crystal & space group & case & theory & remark & result & expt. \\
\hline
MoReP2Cl2 & Cm & - & r²SCAN+rVV10 & - & near-Fermi-level density of states (DOS, window half-width ≈ 0.2 eV) 0.431 states/eV per atom & - \\
Ca3SiS & P3m1 & - & rev-vdW-DF2 & - & me* 0.44 m₀ & - \\
In2GaAl2N5 & Cm & - & HSE06@PBE & - & calculated electronic band gap 2.15 eV & - \\
NaIO2F2 & Cmcm & +2.4% biaxial strain in the (010) plane & DFT-PBEsol & - & unit cell dimension a 7.250 Å; b 7.304 Å; c 7.340 Å; calculated density 3.757 g/cm3; ε⊥ (normal to the (010) plane) -0.672 % & NaIO2F2 (Cmcm): a = 6.929, b = 7.274, c = 7.35 Å (293 K, diffraction, on the paper's own axes) \\
Ba2BiNbO6 & Amm2 & - & RPBE & doubtful: it includes the strain energy of another functional's geometry & formation energy per atom -2.31 eV/atom & - \\
Mn2CoNi & Pmmm & - & DFT-PBEsol & not the ground state & magnetic moment 0.61 μB per atom & - \\
VNbN2 & P3m1 & - & MACE-MPA-0 (machine-learned potential) & doubtful: it relaxed to a cell whose proportions differ from the given one's by over 8% & bulk elastic modulus 177 GPa & - \\
Ti4Ir7Co & C2/m & at 10 GPa & MACE-MPA-0 (machine-learned potential) & - & volume 14.9 Å³/atom & - \\